Calculated properties

Calculations on Mg<sub>3</sub>BN<sub>3</sub> in P4/mmm, no. 123 with DFT-PBEsol (remark: without LO-TO splitting) yield a highest Γ-point phonon frequency of 1740 cm-1. Calculations on C28H18N6 in P-1 with r2SCAN+D3(BJ) yield a volume of 9.6 Å³ per atom. As measured, it has a volume of 10.11 Å³/atom (273 K, diffraction). With HSE06+D3, we obtain for C4H9NO4S in Pc a computed energy gap of 5.49 eV. Calculations on C<sub>6</sub>H<sub>8</sub>O<sub>4</sub> in P1, no. 1 (biaxial ε<sub>∥</sub> = +1.2%, (010) plane) with rVV10 yield a computed energy gap of 3.08 eV. Calculations on ScCaRaPO<sub>6</sub> in F-43m, no. 216 (lattice parameters set to RaCaScSbO<sub>6</sub> values) with RS-DDH yield a computed minimum direct band gap of 4.840 eV. Calculations on Co<sub>2</sub>RuTa in P4/mmm, no. 123 (uniaxial strain ε = +1.2% along [100]) with BEEF-vdW yield a volume of 13.1 Å³ per atom. Calculations on Ti<sub>2</sub>VSi<sub>3</sub>C<sub>6</sub> in P3m1, no. 156 (uniaxial strain ε = +2% along [11-20]) with DFT-r2SCAN yield a unit cell dimension a of 3.170 angstrom, a length of lattice vector c of 15.77 angstrom, a D<sub>calc</sub> of 3.622 g/cm3, a mean nearest-neighbour distance of 1.921 angstrom, a smallest first-neighbour distance of silicon of 1.884 angstrom and a longest center-to-vertex distance in the Si coordination polyhedron of 1.941 angstrom. Calculations on Ni<sub>3</sub>Rh<sub>3</sub>IrMo in P-4m2, no. 115 with DFT-r2SCAN yield a lowest optical phonon frequency at Γ (imaginary shown as negative) of 108.3 cm-1. Calculations on Al<sub>4</sub>AgMn<sub>3</sub> in Pmmm, no. 47 with DFT-PBEsol yield a net magnetic moment μ of 0.63 μ_B/atom. With DFT-PBEsol, we obtain for WNiO<sub>4</sub> in P2/c, no. 13 (4 GPa) a net magnetic moment μ of 0.33 μ_B/atom. Calculations on SiC in P-4m2, no. 115 with LAK yield a formation energy from the elements of 0.64 eV atom⁻¹. In the lab, SiC (phase not stated) shows a formation enthalpy of -65.3 kJ/mol, or -0.338 eV/atom (298 K, marked uncertain). With DFT (LDA), we obtain for RuSbP in Pmn2<sub>1</sub>, no. 31 (remark: doubtful: the gap is so narrow that the bands may be crossed or inverted) a computed minimum direct band gap of 0.750 eV. With DFT-PBEsol, we obtain for Nb4Zn3 in P6/mmm (on the lattice of Nb4Al3) a mean nearest-neighbour distance of 2.611 angstrom and an average of the 12 shortest interatomic distances from the Zn site of 2.795 angstrom. With DFT-PBEsol, we obtain for HfSn<sub>2</sub>O<sub>4</sub> in P4<sub>2</sub>/mbc, no. 135 a static ε<sub>r</sub> of 17.4. With DFT-PBEsol, we obtain for Pb<sub>3</sub>Cu<sub>2</sub>Se<sub>3</sub>Te<sub>2</sub> in R-3m, no. 166 an electronic DOS in a window of about ±0.2 eV centered on the Fermi energy of 0.636 states/eV per atom. Calculations on HfSTe in R-3m, no. 166 (8 GPa) with optB88-vdW yield an electronic DOS in a window of about ±0.2 eV centered on the Fermi energy of 0.268 states/eV per atom. Calculations on Pr<sub>2</sub>O<sub>2</sub>S in P-3m1, no. 164 (biaxial ε<sub>∥</sub> = +1%, (11-20) plane) with MGGAC yield a highest spin magnetic moment among all atomic sites of 1.855 Bohr magnetons. With SOGGA, we obtain for Hg3Zn5S5Se3 in P3m1 (+0.5% biaxial strain in the (0001) plane) an energy relative to the unstrained structure of 0.297 meV per atom and a mean in-plane stress (negative in compression) of 0.530 GPa. With DFT-HSE06, we obtain for Cd2Ga3AlIn2 in C2/m a computed energy gap of 0.00 eV. With PET-MAD-S 1.6 (machine-learned potential), we obtain for ordered Ga<sub>0.5</sub>Al<sub>1.5</sub>NAs in Cm, no. 8 ((010) in-plane biaxial strain of -1.5%, no out-of-plane cell relaxation) an energy relative to the unstrained structure of 5.925 meV per atom and a mean in-plane stress (negative in compression) of -4.157 GPa. Calculations on Cd<sub>3</sub>BeZn<sub>2</sub>Se<sub>6</sub> in P3m1, no. 156 with DFT-r2SCAN yield a volume of 24.8 Å³ per atom. Calculations on AuSr<sub>2</sub>LiO<sub>4</sub> in P4/mmm, no. 123 (biaxial ε<sub>∥</sub> = +1%, (001) plane) with DFT-HSE06 yield a computed minimum direct band gap of 2.996 eV, a direction-averaged hole mass m<sub>h</sub> (harmonic mean) of 1.355 m₀, an energy relative to the unstrained structure of 2.177 meV per atom and a mean in-plane stress (negative in compression) of 2.728 GPa. With r2SCAN+D3(BJ), we obtain for V<sub>2</sub>CO in P6<sub>3</sub>/mmc, no. 194 an electronic DOS in a window of about ±0.2 eV centered on the Fermi energy of 0.546 states/eV per atom. Calculations on Al<sub>5</sub>FeHf in P4/mmm, no. 123 with rVV10 (remark: doubtful: it includes the strain energy of another functional's geometry) yield a formation energy from the elements of -0.37 eV atom⁻¹. Calculations on Cu<sub>4</sub>O<sub>3</sub> in I4<sub>1</sub>/amd, no. 141 with PBEsol+DMFT yield a largest local d moment surviving at long times in the paramagnet of 0.840 Bohr magnetons and a largest instantaneous d-shell moment m<sub>inst</sub> of 0.944 Bohr magnetons. With DFT-PBEsol, we obtain for Ta<sub>2</sub>ZnO<sub>6</sub> in C2, no. 5 (biaxial ε<sub>∥</sub> = +2.4%, (001) plane) a computed energy gap of 3.52 eV. When unstrained Ta2ZnO6 (Pbcn) is measured, the band gap is 4.36 eV. With DFT-r2SCAN, we obtain for BaCdPt in P4/nmm (remark: without LO-TO splitting) a highest Γ-point phonon frequency of 126 cm-1. With GAM, we obtain for PdIn in Pm-3m a R at 589 nm of 47.62 %, an index of refraction at 589 nm of 2.136, a 589 nm extinction coefficient of 2.545, an index of refraction at 193 nm of 1.328 and a 193 nm extinction coefficient of 2.093. With DFT-r2SCAN, we obtain for ordered WFe<sub>3</sub>Si<sub>0.5</sub>Ge<sub>1.5</sub> in I4mm, no. 107 (remark: doubtful: a missing or small moment may come from starting with too little spin, or none) a formation energy from the elements of 0.22 eV atom⁻¹. Calculations on PbSnO3 in R-3 (at 10 GPa) with GW (G0W0@r2SCAN) yield a computed energy gap of 3.82 eV. When PbSnO3 (Fd-3m) at ambient pressure is measured, the band gap is 2.8 eV (powder, UV-vis diffuse reflectance). With DFT-HSE06, we obtain for TiBaAs<sub>2</sub>O<sub>8</sub> in P-3, no. 147 (biaxial ε<sub>∥</sub> = +1.5%, (0001) plane) an out-of-plane strain normal to (0001) of -1.459 %. Calculations on Co2NiAl2 in R3m with DFT-PBEsol yield a lowest optical phonon frequency at Γ (imaginary shown as negative) of 187.0 cm-1.